crystal & symmetry & case & lab value & method & remark & maximum zone-center phonon frequency (no LO-TO splitting) [cm⁻¹] \\
\hline
Ti3CN2 & P-3m1 & +1.5% biaxial strain in the (0001) plane, other dimensions held & - & DFT-PBE & without LO-TO splitting & 617 \\
Na2MgZnAs2 & No. 115 & +1% biaxial strain parallel to (001) & - & PET-MAD-S 1.6 (machine-learned potential) & without LO-TO splitting & 309 \\
RuCu2Al & No. 225 & lattice fixed to that of ZrCu2Al & - & PET-OMat-S (machine-learned potential) & without LO-TO splitting & 185 \\
LiBiHf2O6 & No. 146 & - & - & MACE-MPA-0 (machine-learned potential) & without LO-TO splitting & 750 \\
ordered Hf0.375Ti0.625Si & No. 25 & - & - & SevenNet-0 (machine-learned potential) & doubtful: it relaxed to a cell whose proportions differ from the given one's by over 8%; without LO-TO splitting & 351 \\
α-SnSe & Pnma & -2.4% biaxial strain in the (100) plane & - & rev-vdW-DF2 & without LO-TO splitting & 173 \\
InGaPAs & No. 25 & +2.4% [010] uniaxial strain & - & DFT (LDA) & without LO-TO splitting & 334 \\
BaPbSn2O6 & No. 123 & - & - & MACE-MPA-0 (machine-learned potential) & without LO-TO splitting & 664 \\
indium oxyfluoride & No. 70 & - & - & r2SCAN+rVV10 & without LO-TO splitting & 620 \\
CaZn2Si2 & P4/nmm & - & - & PET-OMAD-S (machine-learned potential) & without LO-TO splitting & 391 \\
beta-indium(III) selenide & - & - & In2Se3 (3-layer polytype, R3m): highest zone-centre phonon = 247.5 cm⁻¹ (powder, Raman) & PBE+D3 & without LO-TO splitting & 197 \\
ordered Hf0.25Zr0.75Se2 & No. 164 & - & - & optB88-vdW & without LO-TO splitting & 249 \\
cupric oxide & No. 131 & lattice fixed to that of AgO & unstrained CuO (monoclinic (tenorite), C2/c): highest zone-centre phonon = 625 cm⁻¹ (powder, 300 K, Raman spectroscopy) & DFT-PBE & without LO-TO splitting & 322 \\
ordered In0.5Ga0.5Sb & No. 156 & biaxially strained by +2% in the (0001) plane, cell otherwise fixed & - & CHGNet 0.3.0 (machine-learned potential) & without LO-TO splitting & 157 \\
ordered In0.5Al0.5N & No. 123 & - & - & MACE-MPA-0 (machine-learned potential) & without LO-TO splitting & 596 \\
boron nitride & No. 42 & -2.4% [100] uniaxial strain & unstrained BN (hexagonal, AA' stacking, P63/mmc): highest zone-centre phonon = 1366 cm⁻¹ (Raman spectroscopy) & rev-vdW-DF2 & without LO-TO splitting & 1409 \\
Heusler Co2FeSn & No. 225 & - & - & PET-OMat-S (machine-learned potential) & without LO-TO splitting & 222 \\
BiSbS3 & No. 160 & - & - & PBE+D3(BJ) & without LO-TO splitting & 274 \\
ordered Cd0.5Zn0.5S & No. 160 & - & - & PET-MAD-S 1.6 (machine-learned potential) & without LO-TO splitting & 329 \\
Ba2TiSnO6 & No. 123 & lattice fixed to that of Pb2TiSnO6 & - & DFT-PBEsol & without LO-TO splitting & 752 \\
RhAl3 & No. 221 & - & - & PET-OMat-S (machine-learned potential) & without LO-TO splitting & 353 \\
TiTaRuCu & No. 216 & - & - & DFT-r2SCAN & without LO-TO splitting & 232 \\
gallium arsenide & - & +3% [110] uniaxial strain & unstrained GaAs (F-43m): highest zone-centre phonon = 267.5 cm⁻¹ (zone-centre TO phonon) & SevenNet-0 (machine-learned potential) & without LO-TO splitting & 216 \\
HfTiMoN3 & No. 156 & - & - & PET-OMat-S (machine-learned potential) & without LO-TO splitting & 524 \\
TiBiSc2O6 & No. 146 & - & - & CHGNet 0.3.0 (machine-learned potential) & without LO-TO splitting & 503 \\
SnSi4C2Ge3 & No. 8 & - & - & GFN1-xTB (tight binding) & without LO-TO splitting & 670 \\
AlBNAs & R3m & - & - & PET-OMat-S (machine-learned potential) & without LO-TO splitting & 833 \\
SnWO5 & Pmn21 & - & - & PET-OMat-S (machine-learned potential) & doubtful; without LO-TO splitting & 929 \\
tetragonal zircon BVO & No. 141 & +1.2% [110] uniaxial strain & unstrained BiVO4 (I41/amd): highest zone-centre phonon = 858 cm⁻¹ (Raman) & DFT-PBE & without LO-TO splitting & 841 \\
C11b Cr2Al & - & +1% [110] uniaxial strain & - & DFT-PBE & without LO-TO splitting & 379 \\
LuYAl2O6 & No. 123 & - & - & MACE-MPA-0 (machine-learned potential) & without LO-TO splitting & 807 \\
SnSb2Te4 & - & atomically thin sheet, ε_biax = +1.6% in plane & - & DFT (LDA) & without LO-TO splitting & 167 \\